First-principles data

Mg2OS [Pmmn]; r2SCAN; lattice constant a 3.519 Å; lattice constant b 3.986 Å; lattice constant c 7.856 Å; density 2.913 g/cm³; mean distance to the nearest neighbour 2.144 Å; shortest distance from S to its first shell of neighbours 2.539 Å
Pd6Ag2B [Fm-3m]; r2SCAN; lattice constant a 8.094 Å; density 10.84 g/cm³; mean distance to the nearest neighbour 2.242 Å
ordered Si0.5Ge0.5 [P3m1, trigonal], pressure: 4.5 GPa; HSE06; lattice constant a 3.857 Å; lattice constant c 15.82 Å; density 4.103 g/cm³; mean distance to the nearest neighbour 2.364 Å; shortest distance from Ge to its first shell of neighbours 2.363 Å; longest distance from Ge to its first shell of neighbours 2.379 Å
Li3TaO4 [C2/m], -2% biaxial strain in the (001) plane; PBEsol; lattice constant a 9.604 Å; lattice constant b 2.974 Å; lattice constant c 5.144 Å; density 6.127 g/cm³; mean distance to the nearest neighbour 1.992 Å; shortest distance from Ta to its first shell of neighbours 1.946 Å
Na2BiInSe4 [P2/m]; r2SCAN; lattice constant a 7.121 Å; lattice constant b 4.097 Å; lattice constant c 7.400 Å; density 5.565 g/cm³; mean distance to the nearest neighbour 2.879 Å; β of the conventional cell 108.6 °
Ca3CoC4 [C2/m, monoclinic], +0.5% isotropic strain within the (100) plane; r2SCAN; lattice constant a 15.13 Å; lattice constant b 3.606 Å; lattice constant c 4.635 Å; density 3.073 g/cm³; mean distance to the nearest neighbour 1.835 Å; shortest distance from Co to its first shell of neighbours 1.801 Å
SrCu2Ga [C2/m, monoclinic]; PBEsol; lattice constant a 7.308 Å; lattice constant b 4.219 Å; lattice constant c 5.785 Å; density 5.831 g/cm³; mean distance to the nearest neighbour 2.589 Å; β of the conventional cell 114.7 °
ZnAl4As4S [R3m, rhombohedral], +2.4% isotropic strain within the (0001) plane; r2SCAN; lattice constant a 4.083 Å; lattice constant c 48.01 Å; density 3.631 g/cm³; mean distance to the nearest neighbour 2.421 Å; shortest distance from Al to its first shell of neighbours 2.283 Å; longest distance from Al to its first shell of neighbours 2.483 Å
AgGaO2 [C2/m]; r2SCAN; lattice constant a 5.181 Å; lattice constant b 2.990 Å; lattice constant c 6.446 Å; density 7.233 g/cm³; mean distance to the nearest neighbour 2.024 Å; mean distance from Ag to its 2 nearest neighbours 2.100 Å
TiSeHI [Cm, monoclinic]; HSE06+D3; lattice constant a 3.478 Å; lattice constant c 20.98 Å; density 5.775 g/cm³; mean distance to the nearest neighbour 2.341 Å; mean distance from Ti to its 3 nearest neighbours 2.010 Å
A15 V3Ge [Pm-3n, cubic]; PBEsol; lattice constant a 4.705 Å; density 7.188 g/cm³; mean distance to the nearest neighbour 2.422 Å; shortest distance from V to its first shell of neighbours 2.353 Å; longest distance from V to its first shell of neighbours 2.881 Å; vs measured: a = 4.768 Å (diffraction)
ordered Mg0.5Cd0.5O [R-3m, rhombohedral], +2.4% isotropic strain within the (0001) plane; r2SCAN; lattice constant a 3.216 Å; lattice constant c 15.50 Å; density 6.056 g/cm³; mean distance to the nearest neighbour 2.219 Å; shortest distance from Cd to its first shell of neighbours 2.359 Å; longest distance from Cd to its first shell of neighbours 2.359 Å